PBE run on Ga2PAs in P3m1 finished: crystallographic density Dx = 4.580 g/cm³, average distance from each atom to its closest neighbor = 2.414 Å, lattice parameter a = 3.964 Å, lattice constant c = 6.536 Å, average nearest-neighbor distance at the 4-coordinate Ga site = 2.436 Å
Stillinger-Weber (force field) run on CdHgSeTe in P3m1, -0.5% uniaxial strain along [0001] finished: E_strain = 0.149 meV atom⁻¹, uniaxial tensile stress (negative in compression) = -0.314 GPa
PBE run on Sr2CaTi2O7 in I4mm, +1.5% uniaxial strain along [001], other dimensions held finished: hole effective mass mh* harmonically averaged over directions = 1.379 m_0, E_strain = 1.974 meV atom⁻¹, uniaxial tensile stress (negative in compression) = 3.541 GPa
PBEsol run on AlLa2O6Ru in P4/mmm, no. 123 (remark: doubtful) finished: spin polarisation near the Fermi level = -7.07 %, maximum spin magnetic moment on a single atom = 0.206 Bohr magnetons
LAK run on carbon, 2D slab finished: frequency of the lowest Γ-point optical mode (negative values denote imaginary frequencies) = 883.7 cm^-1
PET-OMat-S+D3(BJ) (machine-learned potential) run on Br3CsHg in P6_3/mmc, no. 194 finished: volume = 35.5 Å^3/atom [experimental value: Br3CsHg (P32): volume = 37.04 Å³/atom (296 K, diffraction)]
r²SCAN run on TaVC2 in P3m1 finished: density of electronic states g(E) within roughly 0.4 eV on either side of the Fermi level = 0.464 states/eV per atom, spin polarisation near the Fermi level = 1.10 %, maximum spin magnetic moment on a single atom = 0.631 Bohr magnetons
PBE run on C2NbTa in P4/mmm, no. 123 finished: density of electronic states g(E) within roughly 0.2 eV on either side of the Fermi level = 0.336 states/eV per atom, mean Fermi speed = 8.608 10⁵ m/s